{"compound": "Ba3Ta2Se9", "space_group": "P21/c", "method": "AM05", "computed smallest valence-to-conduction band separation at the same k-point [eV]": 1.16, "experiment": "band gap = 1.6 eV (monoclinic Ba3TM2Se9 type, powder, 298 K, UV-vis diffuse reflectance)"}
{"compound": "tetragonal pentamolybdenum trisilicide", "method": "SCAN", "lattice parameter a [Å]": 9.609, "length of lattice vector c [Å]": 4.891, "experiment": "a = 9.642, c = 4.905 Å (W5Si3 type)"}
{"compound": "fluorite calcium fluoride", "method": "BLYP", "bulk modulus B [GPa]": 76, "experiment": "bulk modulus = 84.1 GPa (single crystal, 298 K, from single-crystal elastic constants)"}
{"compound": "TlInP2Se6", "space_group": "P-1, triclinic", "method": "revTPSS", "formation energy per atom [eV per atom]": -0.29}
{"compound": "perovskite potassium copper fluoride", "space_group": "I4/mcm, tetragonal", "method": "revPBE+D3", "formation energy per atom [eV per atom]": -2.01}
{"compound": "B2 ScIr", "space_group": "Pm-3m, cubic", "method": "RPBE", "lattice parameter a [Å]": 3.252, "experiment": "a = 3.205 Å (CsCl type)"}
{"compound": "BaLa2In2Se7", "space_group": "Pbam, orthorhombic", "method": "BEEF-vdW", "computed band-gap energy [eV]": 0.82}
{"compound": "beta-iron disilicide", "method": "revPBE+D3", "volume [Å^3/atom]": 11.9, "experiment": "volume = 12.54 Å³/atom (diffraction)"}